Computed values

Crystal	Space group	expt.	Theory	Result
NbN	I41md	NbN (Fm-3m): band gap 0 eV (a metal, no gap)	HSE06@PBE	computed band gap 0.91 eV
CsRbBa2I6	Pmn21	-	PET-MAD-S 1.6 (machine-learned potential)	bulk modulus B 12 GPa